{"compound": "In₄Te₂SeS", "space_group": "R3m", "system": "+0.75% isotropic strain within the (0001) plane", "method": "PET-OMat-S+D3(BJ) (machine-learned potential)", "V/N [A^3/atom]": 31.6}
{"compound": "hexagonal-diamond Ge", "space_group": "P63/mmc", "method": "LDA", "V/N [A^3/atom]": 22.3, "observed": "Ge (Fd-3m): volume = 22.63 Å³/atom (298 K, diffraction)"}
{"compound": "W₅Ge₃", "space_group": "I4/mcm", "method": "r2SCAN", "V/N [A^3/atom]": 15.1}
{"compound": "Ni₇Ge", "space_group": "P-6m2", "method": "r2SCAN", "remark": "doubtful", "V/N [A^3/atom]": 10.8}
{"compound": "AgCuInGaSe₄", "space_group": "I-4", "system": "+1% isotropic strain within the (100) plane", "method": "HSE06", "V/N [A^3/atom]": 25.1}
{"compound": "C₁₈H₁₀Te₄", "space_group": "P-1", "method": "LDA", "V/N [A^3/atom]": 11.5}
{"compound": "La₃Cu₂Zn₄", "space_group": "C2/m", "method": "r2SCAN+D3(BJ)-ATM", "V/N [A^3/atom]": 21.5}
{"compound": "InGa₃As₂Bi₂", "space_group": "Pmm2", "method": "PET-OMat-S (machine-learned potential)", "V/N [A^3/atom]": 30.0}